Computed values

Calculations on Ba2CaMoO6 [I4/m] with DFT-LDA (remark: without LO-TO splitting) yield a top zone-centre optical mode of 806 1/cm. As measured, Ba2CaMoO6 (Fm-3m) has a highest zone-centre phonon of 802 cm⁻¹ (powder, Raman).